First-principles data

| formula | space group | case | functional | remark | result | experimental value |
|---|---|---|---|---|---|---|
| Br2CuFeI2 | #1 | (010) biaxial strain, ε = -2% | SCAN0 | - | net magnetization 0.00 μB/atom | - |
| alpha-Ti | P63/mmc | - | SCAN | - | V/N 17.2 A^3/atom | volume 17.66 Å³/atom (diffraction) |
| hcp Ru | P63/mmc | +1.12% shear strain between [1-100] and [0001] | GFN1-xTB (tight binding) | - | total energy per atom referenced to zero strain 0.768 meV atom⁻¹; σ_shear 1.519 GPa | - |
| As2FeRhSr | #22 | F222 ordering | r2SCAN-L | doubtful: it includes the strain energy of another functional's geometry | relative energy E_rel (reference: I-4m2 ordering) -28.19 meV atom⁻¹ | - |